Computed values

Calculations on HgBe3S2Te2 (R3m) with PET-OMat-S (machine-learned potential) yield a formation energy of -0.53 eV atom⁻¹.
Calculations on BaSrW2O8 (No. 82) with r²SCAN-L yield a formation energy of -2.80 eV atom⁻¹.
Calculations on SrS2O6 (No. 146) with rVV10 yield a formation energy of -1.80 eV atom⁻¹.
Calculations on Cs2PuBr3Cl3 (No. 1) with TM (remark: doubtful: it includes the strain energy of another functional's geometry) yield a formation energy of -2.01 eV atom⁻¹.
Calculations on chalcopyrite BeSiP2 with SOGGA (remark: doubtful: it includes the strain energy of another functional's geometry) yield a formation energy of -0.34 eV atom⁻¹.
Calculations on RbLiMgSe2 (No. 119) with MACE-MPA-0+D3(BJ) (machine-learned potential) yield a formation energy of -1.33 eV atom⁻¹.
With LDA, we obtain for SrSn4Se2S3 (No. 44) (remark: doubtful: it includes the strain energy of another functional's geometry) a formation energy of -0.80 eV atom⁻¹.
With PBEsol, we obtain for TiAgAl5 (No. 123) a formation energy of -0.13 eV atom⁻¹.
Calculations on HfRuFe4 (No. 216) with WC (remark: doubtful: it includes the strain energy of another functional's geometry) yield a formation energy of -0.14 eV atom⁻¹.
With HSE06, we obtain for BaSrRu4Ge2AsP (No. 38) a formation energy of -0.77 eV atom⁻¹.
Calculations on Na2YAgI6 (No. 146) with PBEsol yield a formation energy of -1.27 eV atom⁻¹.
In the lab, MgTiO3 (R-3) shows a formation enthalpy of -1576.2 kJ/mol, or -3.2672 eV/atom. With r²SCAN, we obtain for MgTiO3 (No. 12) a formation energy of -3.21 eV atom⁻¹.
Calculations on chalcopyrite MgGeSb2 with PBEsol yield a formation energy of -0.04 eV atom⁻¹.
With MS2, we obtain for NbPt (No. 123) a formation energy of -0.70 eV atom⁻¹.
Calculations on TiTaMoIr (No. 216) with TPSS yield a formation energy of -0.58 eV atom⁻¹.
With LAK, we obtain for ZrMo2SiC4 (No. 156) a formation energy of 0.06 eV atom⁻¹.
In experiments on PdCu (Pm-3m), the formation enthalpy is -25.3 kJ/mol. With MACE-MPA-0 (machine-learned potential), we obtain for β-PdCu a formation energy of -0.13 eV atom⁻¹.
With PBEsol, we obtain for CaInAlTe4 (No. 125) a formation energy of -0.71 eV atom⁻¹.
With r²SCAN, we obtain for K2PCl5 (No. 107) a formation energy of -1.46 eV atom⁻¹.
Experimentally, KNO3 (orthorhombic, Pnma) has a formation enthalpy of -492.8 kJ/mol, or -1.022 eV/atom (298 K). With HSE06, we obtain for KNO3 (No. 155) a formation energy of -0.99 eV atom⁻¹.
Calculations on LaCu2InO4 (P-3m1) with r²SCAN+rVV10 yield a formation energy of -1.83 eV atom⁻¹.
Calculations on W2Nb2Te5Se3 (No. 6) with BEEF-vdW (remark: doubtful: it includes the strain energy of another functional's geometry) yield a formation energy of -0.36 eV atom⁻¹.
With PBEsol, we obtain for Ti4Fe (No. 87) a formation energy of -0.17 eV atom⁻¹.
With MS0, we obtain for MoRu (Pm-3m) a formation energy of 0.34 eV atom⁻¹.